Computed values

optB88-vdW+SOC predicts that tetragonal CoGeNi₂ (P4/mmm, #123) (lattice fixed to that of CoNi₂Sn) has a density of states N(E) averaged over approximately E_F ± 0.2 eV of 0.928 states/eV per atom, a largest local magnetic moment (spin contribution) of 0.795 μB and a largest orbital moment magnitude on any atom of 0.077 μB. rev-vdW-DF2 gives monoclinic Nb₂PtSe₆ (C2/m, #12) a volume of 21.8 A^3/atom. DFT-PBEsol gives triclinic As₉S₂Se₄ (P1̄, #2) a volume of 21.2 A^3/atom. DFT-HSE06 gives Sr3Ca3HfO8 (C2/m) (+1% uniaxial strain along [001]) a lattice constant a of 9.886 angstrom, a b-axis lattice constant of 9.832 angstrom, a c of 6.973 angstrom, a density ρ of 4.754 g/cc, an avg. NN distance r_NN of 2.289 angstrom and a shortest Hf nearest-neighbour distance of 2.089 angstrom. DFT-HSE06 gives tetragonal Al₂Ba₂O₅ (P4/mmm, #123) a density ρ of 5.700 g/cc, an avg. NN distance r_NN of 2.066 angstrom, a lattice constant a of 3.827 angstrom, a c of 8.126 angstrom and an avg. NN distance at the Al site (5 neighbors) of 1.916 angstrom. PBEsol+DMFT predicts that stannite CuInMn₂Se₄ (under uniaxial strain of +1% in the [110] direction) has a largest long-lived d-shell local moment in the paramagnetic state of 4.810 μB and a maximum instantaneous local moment of a d shell of 4.830 μB. r2SCAN+D3(BJ) predicts that tetragonal MgO₁₀ (P4/mmm, #123) has a density of states N(E) averaged over approximately E_F ± 0.4 eV of 0.750 states/eV per atom. DFT-PBEsol predicts that Sn2Si4C5Ge (Pmm2) has a density of states N(E) averaged over approximately E_F ± 0.4 eV of 0.091 states/eV per atom, a G_H of 89.55 GPa, a Hill Young's modulus E_H of 223.0 GPa, a Poisson's ratio (Voigt–Reuss–Hill average) of 0.245, a hardness (Vickers, empirical estimate) of 13.52 GPa and a polycrystalline longitudinal sound velocity of 7.292 km s⁻¹. MACE-MPA-0 (machine-learned potential) gives orthorhombic Ru₆Si₅Ti (Cmmm, #65) (under uniaxial strain of -0.5% in the [010] direction) an energy relative to the unstrained structure of 0.321 meV per atom and a tension-positive uniaxial stress of -1.595 GPa. DFT-r2SCAN gives trigonal ordered V₃Te₀.₅Se₀.₅ (P3, #143) (at 6 gigapascals) a density of states N(E) averaged over approximately E_F ± 0.4 eV of 0.569 states/eV per atom. DFT (LDA) predicts that trigonal ordered Mg₀.₂₅Cd₀.₂₅Hg₀.₅Te (P3m1, #156) (remark: doubtful: it includes the strain energy of another functional's geometry) has a ΔE_f of -0.31 eV/atom. DFT-PBEsol predicts that cubic CoFe₂Si (Fm3̄m, #225) has a total magnetic moment per atom of 1.06 μB/atom. In the lab, it shows a saturation moment per atom of 1.3 μB (polycrystal, 1.8 K, SQUID saturation magnetization). PET-OMat-S (machine-learned potential) predicts that rhombohedral ordered MoSn₀.₅Ge₀.₅ (R3m, #160) (remark: without LO-TO splitting) has a maximum zone-center phonon frequency (no LO-TO splitting) of 269 cm⁻¹. DFT-HSE06 predicts that orthorhombic Ba₃CdO₄ (Amm2, #38) has a density ρ of 6.087 g/cc, an avg. NN distance r_NN of 2.462 angstrom, a lattice constant a of 5.243 angstrom, a b-axis lattice constant of 7.843 angstrom, a c of 7.808 angstrom and an avg. NN distance at the Cd site (2 neighbors) of 2.157 angstrom. r2SCAN+D3(BJ) gives rhombohedral Cs₂O (R3̄m, #166) a density ρ of 4.696 g/cc, an avg. NN distance r_NN of 2.845 angstrom, a lattice constant a of 4.166 angstrom, a c of 39.78 angstrom and an avg. NN distance at the Cs site (3 neighbors) of 2.845 angstrom. Experimentally, Cs2O (hexagonal, R-3m) has a density of 4.65 g/cm³ (298 K). MACE-MPA-0 (machine-learned potential) predicts that tetragonal Ga₂IrTi₅ (I4/mmm, #139) has a G_H of 42.67 GPa, a Hill Young's modulus E_H of 115.4 GPa, an elastic stiffness c11 of 202.1 GPa, an elastic stiffness c12 of 92.79 GPa, an elastic stiffness c13 of 109.7 GPa and an elastic stiffness c33 of 147.9 GPa. DFT-PBEsol gives tetragonal Ag₅F₄I (I4/m, #87) ((001) biaxial strain, ε = +1.5%) an energy relative to the unstrained structure of 2.703 meV per atom and an average in-plane normal stress (+ tensile, − compressive) of 1.769 GPa. DFT-r2SCAN predicts that rhombohedral B₂InO₆Tl (R3̄, #148) ((112̄0) biaxial strain, ε = -1%) has a volume of 10.9 A^3/atom. DFT-HSE06 predicts that trigonal ordered Ti₁.₅Zr₀.₅BiP (P3̄m1, #164) (P3m1-ordered, unlike-pair fraction 4%) has a theoretical bandgap of 0.00 eV. DFT-r2SCAN gives Tm2PdPtBi2 (P-4m2) (on the lattice of Tm2PdPtSb2) a total magnetic moment per atom of 0.58 μB/atom. DFT-r2SCAN gives Mg2CrN3 (C2/c) a largest local magnetic moment (spin contribution) of 1.025 μB. HISS gives cubic Hg₇In (Fm3̄m, #225) a theoretical bandgap of 0.00 eV. MS-PBEl gives tetragonal ordered NbCoSi₀.₅Ge₀.₅ (P4̄m2, #115) (under uniaxial strain of +2.4% in the [001] direction) a volume of 15.0 A^3/atom. HSE12s gives Mg6Ni2Ag (P-3m1) a density of states N(E) averaged over approximately E_F ± 0.2 eV of 0.355 states/eV per atom.